First-principles data

When CdCo2O3 (P3m1) (at 16 GPa) is calculated with DFT-PBEsol, the mean atomic volume is 11.2 Å3/atom.
When Mn₄FeNiB₄ (C2/m, no. 12) is calculated with DFT-PBEsol, the mean atomic volume is 8.5 Å3/atom.
We ran DFT (LDA) on NiCu₅ (C2/m, no. 12) (-1% biaxial strain in the (001) plane) and found that its mean atomic volume is 10.6 Å3/atom.
When SnPb₄STe₄ (R3m, no. 160) is calculated with DFT (LDA), the mean atomic volume is 30.8 Å3/atom.
When Hf5TaN6 (Amm2) (-0.8% biaxial strain in the (001) plane) is calculated with SevenNet-0 (machine-learned potential), the mean atomic volume is 11.4 Å3/atom.
We ran DFT-PBEsol on Fe₂PtPd₃Ni₂ (Pmm2, no. 25) (-0.8% biaxial strain in the (001) plane) and found that its mean atomic volume is 12.9 Å3/atom.
We ran MACE-MPA-0+D3(BJ) (machine-learned potential) on BaPbHfZrO₆ (Pmmm, no. 47) and found that its mean atomic volume is 14.7 Å3/atom.
When ordered AgTa₀.₅Nb₀.₅O₃ (R-3, no. 148) is calculated with PET-MAD-S 1.6 (machine-learned potential), the mean atomic volume is 12.0 Å3/atom.
We ran GFN1-xTB (tight binding) on AlIn₂Ga₃N₆ (Cm, no. 8) (+1% uniaxial strain along [100]) and found that its mean atomic volume is 14.2 Å3/atom.
Measurements on SiO2 (C2221) find a volume of 15.08 Å³/atom (diffraction). When orthorhombic tridymite (silicon(IV) oxide) (C222₁, no. 20) is calculated with RPBE, the mean atomic volume is 16.1 Å3/atom.
We ran DFT-PBE on ordered Mg₀.₄Cd₀.₆S₀.₂Te₀.₈ (Cm, no. 8) (-1.6% uniaxial strain along [010]) and found that its mean atomic volume is 32.8 Å3/atom.
Experimentally, AlN (P63mc) has a volume of 10.43 Å³/atom (diffraction). When 2H-aluminium nitride is calculated with WC, the mean atomic volume is 10.5 Å3/atom.
We ran PET-OMat-S (machine-learned potential) on RuCo2 (Fm-3m) and found that its mean atomic volume is 14.3 Å3/atom.
Experimentally, unstrained WB (I41/amd) has a volume of 10.27 Å³/atom (diffraction). When beta-tungsten monoboride (Cmcm, no. 63) (-0.75% uniaxial strain along [001]) is calculated with DFT-r2SCAN, the mean atomic volume is 10.3 Å3/atom.
When ZrHf₂Nb (Pmm2, no. 25) is calculated with DFT-r2SCAN, the mean atomic volume is 21.5 Å3/atom.
We ran PBE+D3(BJ) on ordered GaSe₀.₈₇₅S₀.₁₂₅ (Cm, no. 8) and found that its mean atomic volume is 24.1 Å3/atom.
We ran DFT-PBEsol on ScBa₂Cu₃O₇ (Pmmm, no. 47) and found that its mean atomic volume is 12.5 Å3/atom.
In experiments on AuZn (Pm-3m), the volume is 16.23 Å³/atom (diffraction). When AuZn (P63/mmc) is calculated with PET-MAD-S 1.6 (machine-learned potential), the mean atomic volume is 18.3 Å3/atom.
When Ga2AlP3 (P3m1) is calculated with DFT-PBEsol, the mean atomic volume is 20.6 Å3/atom.
We ran DFT-PBE on PdPtTe₂ (P-3m1, no. 164) (+1.2% uniaxial strain along [1-100]) and found that its mean atomic volume is 22.6 Å3/atom.
When Sn₃ZnO₄ (Pmm2, no. 25) (+1% biaxial strain in the (001) plane) is calculated with PBE+D3, the mean atomic volume is 18.2 Å3/atom.
We ran SevenNet-0+D3(BJ) (machine-learned potential) on ordered Hf₀.₅Ti₀.₅SiO₄ (I-4m2, no. 119) and found that its mean atomic volume is 10.4 Å3/atom.
As measured, CaSnO3 (R-3) has a volume of 13.29 Å³/atom (diffraction). When CaSnO3 (R-3) is calculated with rigid-ion Morse (force field), the mean atomic volume is 13.4 Å3/atom.
When Ga7AlAs8 (P3m1) is calculated with PET-OMAD-S (machine-learned potential), the mean atomic volume is 22.7 Å3/atom.
When AgCrSeTe (R3m, no. 160) (at 2 GPa) is calculated with RPBE, the mean atomic volume is 28.5 Å3/atom.
When ordered PbZr₀.₅Ti₀.₅O₃ (Fm-3m, no. 225) is calculated with PBE+U, the mean atomic volume is 13.6 Å3/atom.
We ran PET-MAD-S 1.6 (machine-learned potential) on Ge₂Au₂Te₅ (P3m1, no. 156) (P3m1 order with 43% unlike pairs) and found that its mean atomic volume is 25.8 Å3/atom.
We ran DFT-PBE on Fe2RhNi5 (Pmmm) and found that its mean atomic volume is 11.6 Å3/atom.
We ran CHGNet 0.3.0 (machine-learned potential) on ordered Sn₀.₅Ge₀.₅ (F-43m, no. 216) (+0.5% uniaxial strain along [111]) and found that its mean atomic volume is 30.4 Å3/atom.
When MoGeSi (Cmcm, no. 63) (-2% biaxial strain in the (010) plane) is calculated with PET-MAD-S 1.6 (machine-learned potential), the mean atomic volume is 13.7 Å3/atom.
We ran MACE-MPA-0 (machine-learned potential) on VCo₂Si₆ (P-3m1, no. 164) and found that its mean atomic volume is 13.7 Å3/atom.
When CrV3O6 (R3) is calculated with BLYP, the mean atomic volume is 10.3 Å3/atom.